First-principles data

Compound; Space group; System; Method; Remark; Result; expt.
Ni3Fe; R-3m; +1% uniaxial strain along [11-20]; DFT-PBEsol; -; "unit cell dimension c 24.15 Å; crystal density 9.094 g/cm³; avg. NN distance r_NN 2.456 Å; minimum first-shell coordination distance d_min of Fe 2.456 Å; distance from iron to the furthest atom in its first coordination sphere 2.482 Å; average strain perpendicular to the loading direction -0.294 %"; -
zirconium silicon telluride (ZrSiTe); P4/nmm; -; DFT-PBE; doubtful; unit cell dimension c 10.21 Å; a = 3.692, c = 9.499 Å (diffraction)
K10N3Cl; P-6m2; -; DFT-PBEsol; -; "unit cell dimension c 5.392 Å; crystal density 1.564 g/cm³; avg. NN distance r_NN 2.871 Å"; -
Zr4TaC5; I4/mmm; +0.8% uniaxial strain along [100]; DFT-PBEsol; -; "unit cell dimension c 23.06 Å; crystal density 8.115 g/cm³; avg. NN distance r_NN 2.274 Å; minimum first-shell coordination distance d_min of C 2.215 Å; distance from carbon to the furthest atom in its first coordination sphere 2.385 Å; average strain perpendicular to the loading direction -0.174 %"; -
GeSc2Se2Te2; I-4m2; +2% uniaxial strain along [100]; DFT-PBEsol; -; "unit cell dimension c 11.42 Å; crystal density 5.254 g/cm³; avg. NN distance r_NN 2.767 Å; minimum first-shell coordination distance d_min of Ge 2.795 Å; distance from germanium to the furthest atom in its first coordination sphere 2.909 Å; average strain perpendicular to the loading direction -0.213 %"; -
HfZr2TaO8; P-4m2; -2% biaxial strain in the (100) plane; DFT-PBEsol; -; "unit cell dimension c 9.994 Å; crystal density 8.788 g/cm³; avg. NN distance r_NN 2.071 Å; minimum first-shell coordination distance d_min of Zr 2.067 Å; distance from zirconium to the furthest atom in its first coordination sphere 2.325 Å; strain perpendicular to the (100) plane 1.571 %"; -
hexagonal Laves phase ScRu2; -; +0.75% biaxial strain in the (10-10) plane; DFT-r2SCAN; -; "unit cell dimension c 8.695 Å; crystal density 8.394 g/cm³; avg. NN distance r_NN 2.663 Å; minimum first-shell coordination distance d_min of Ru 2.464 Å; distance from ruthenium to the furthest atom in its first coordination sphere 2.653 Å; strain perpendicular to the (10-10) plane -0.896 %"; unstrained ScRu2 (MgZn2 type (C14), P63/mmc): a = 5.195, c = 8.525 Å
WSeTe; P-6m2; -; rev-vdW-DF2; doubtful; unit cell dimension c 13.62 Å; -
bct tin; I4/mmm; -2.4% uniaxial strain along [100]; DFT-r2SCAN; -; "unit cell dimension c 3.447 Å; crystal density 7.334 g/cm³; avg. NN distance r_NN 3.283 Å; minimum first-shell coordination distance d_min of Sn 3.283 Å; distance from tin to the furthest atom in its first coordination sphere 3.447 Å; average strain perpendicular to the loading direction 0.826 %"; "unstrained Sn (I4/mmm): a = 3.182, c = 5.831 Å (diffraction); unstrained Sn (white, tetragonal, I41/amd): density 7.31 g/cm³ (298 K)"
germanium dioxide (GeO2); I-4m2; +1% biaxial strain in the (100) plane; DFT-PBE; -; "unit cell dimension c 5.170 Å; crystal density 3.221 g/cm³; avg. NN distance r_NN 1.780 Å; minimum first-shell coordination distance d_min of O 1.778 Å; distance from oxygen to the furthest atom in its first coordination sphere 1.786 Å; strain perpendicular to the (100) plane -0.795 %"; unstrained GeO2 (rutile structure, P42/mnm): density 6.279 g/cm³ (298 K)
IrRh2Al; P4/mmm; -; DFT-PBEsol; doubtful; unit cell dimension c 7.296 Å; -
GaFeO3; R-3; -4.5% uniaxial strain along [1-100]; DFT-PBEsol; -; "unit cell dimension c 13.73 Å; crystal density 5.913 g/cm³; avg. NN distance r_NN 1.910 Å; minimum first-shell coordination distance d_min of Ga 1.913 Å; distance from gallium to the furthest atom in its first coordination sphere 2.096 Å; average strain perpendicular to the loading direction 1.592 %"; unstrained GaFeO3 (Pna21): density 5330 kg/m³
InGaSeTe; P-6m2; +3.6% uniaxial strain along [11-20]; PBE+D3(BJ); -; "unit cell dimension c 16.53 Å; crystal density 5.397 g/cm³; avg. NN distance r_NN 2.647 Å; minimum first-shell coordination distance d_min of Se 2.549 Å; distance from selenium to the furthest atom in its first coordination sphere 2.592 Å; average strain perpendicular to the loading direction -0.916 %"; -
HgBa2Ca2Cu3O8; P4/mmm; +0.8% uniaxial strain along [100]; DFT-PBEsol; -; "unit cell dimension c 15.86 Å; crystal density 6.193 g/cm³; avg. NN distance r_NN 2.096 Å; minimum first-shell coordination distance d_min of Ca 2.457 Å; distance from calcium to the furthest atom in its first coordination sphere 2.494 Å; average strain perpendicular to the loading direction -0.242 %"; unstrained HgBa2Ca2Cu3O8 (Hg-1223, P4/mmm): a = 3.85, c = 15.78 Å
WZ aluminum arsenide; -; -2% biaxial strain in the (10-10) plane; DFT-PBEsol; -; "unit cell dimension c 6.461 Å; crystal density 3.783 g/cm³; avg. NN distance r_NN 2.437 Å; minimum first-shell coordination distance d_min of As 2.437 Å; distance from arsenic to the furthest atom in its first coordination sphere 2.452 Å; strain perpendicular to the (10-10) plane 1.428 %"; unstrained AlAs (zincblende, F-43m): density 3.74 g/cm³ (300 K)
CdSnO2; P4mm; -; rev-vdW-DF2; doubtful; unit cell dimension c 4.411 Å; -
WMoSe2Te2; P3m1; +0.75% biaxial strain in the (0001) plane; rVV10; doubtful; unit cell dimension c 27.32 Å; -
zirconium silicon sulfide (ZrSiS); P4/nmm; +1.6% uniaxial strain along [100]; DFT-PBE; -; "unit cell dimension c 8.129 Å; crystal density 4.845 g/cm³; avg. NN distance r_NN 2.627 Å; minimum first-shell coordination distance d_min of Si 2.527 Å; distance from silicon to the furthest atom in its first coordination sphere 2.831 Å; average strain perpendicular to the loading direction -0.400 %"; "unstrained ZrSiS (PbFCl type, P4/nmm): a = 3.55, c = 8.07 Å (X-ray diffraction); unstrained ZrSiS (tetragonal, P4/nmm): density 4.91 g/cm³ (directly measured density)"
tetragonal lead titanate; -; +2.4% uniaxial strain along [100]; DFT-PBE; -; "unit cell dimension c 4.671 Å; crystal density 7.168 g/cm³; avg. NN distance r_NN 1.995 Å; minimum first-shell coordination distance d_min of O 1.744 Å; distance from oxygen to the furthest atom in its first coordination sphere 2.024 Å; average strain perpendicular to the loading direction -1.218 %"; "unstrained PbTiO3 (P4mm): density 7.9 g/cm³ (single crystal); unstrained PbTiO3 (tetragonal, P4mm): a = 3.902, c = 4.147 Å"
LuAgS2; I41/amd; -0.8% biaxial strain in the (100) plane; DFT-PBEsol; -; "unit cell dimension c 11.41 Å; crystal density 7.226 g/cm³; avg. NN distance r_NN 2.634 Å; minimum first-shell coordination distance d_min of Lu 2.634 Å; distance from lutetium to the furthest atom in its first coordination sphere 2.668 Å; strain perpendicular to the (100) plane 0.521 %"; -
HfSSe; R3m; +1% uniaxial strain along [1-100]; DFT-PBE; -; "unit cell dimension c 18.29 Å; crystal density 6.434 g/cm³; avg. NN distance r_NN 2.601 Å; minimum first-shell coordination distance d_min of Hf 2.551 Å; distance from hafnium to the furthest atom in its first coordination sphere 2.705 Å; average strain perpendicular to the loading direction -0.210 %"; -
ordered Sn0.0625Ge0.0625Si0.875; P-42m; -1.5% uniaxial strain along [100]; DFT-PBEsol; -; "unit cell dimension c 11.07 Å; crystal density 2.913 g/cm³; avg. NN distance r_NN 2.370 Å; minimum first-shell coordination distance d_min of Ge 2.380 Å; distance from germanium to the furthest atom in its first coordination sphere 2.380 Å; average strain perpendicular to the loading direction 0.446 %"; -
YAl4N5; R-3m; +1% biaxial strain in the (10-10) plane; DFT-PBE; -; "unit cell dimension c 37.27 Å; crystal density 4.521 g/cm³; avg. NN distance r_NN 2.096 Å; minimum first-shell coordination distance d_min of Y 2.316 Å; distance from yttrium to the furthest atom in its first coordination sphere 2.324 Å; strain perpendicular to the (10-10) plane -0.548 %"; -
rutile tin dioxide; P42/mnm; +2% uniaxial strain along [100]; DFT-PBEsol; -; "unit cell dimension c 3.208 Å; crystal density 6.799 g/cm³; avg. NN distance r_NN 2.073 Å; minimum first-shell coordination distance d_min of O 2.073 Å; distance from oxygen to the furthest atom in its first coordination sphere 2.076 Å; average strain perpendicular to the loading direction -0.759 %"; "unstrained SnO2 (P42/mnm): a = 4.72, c = 3.17 Å; unstrained SnO2 (tetragonal, P42/mnm): density 7 g/cm³"